- Cr3RuTa2 [No. 166]: PBEsol volume 14 Å³ per atom
- C8H14O4 [No. 1], +0.5% biaxial strain in the (010) plane: MACE-MPA-0+D3(BJ) (machine-learned potential) (remark: doubtful: it relaxed to a cell whose proportions differ from the given one's by over 8%) volume 9 Å³ per atom [observed: unstrained C8H14O4 (P1): volume = 8.53 Å³/atom (296 K, diffraction)]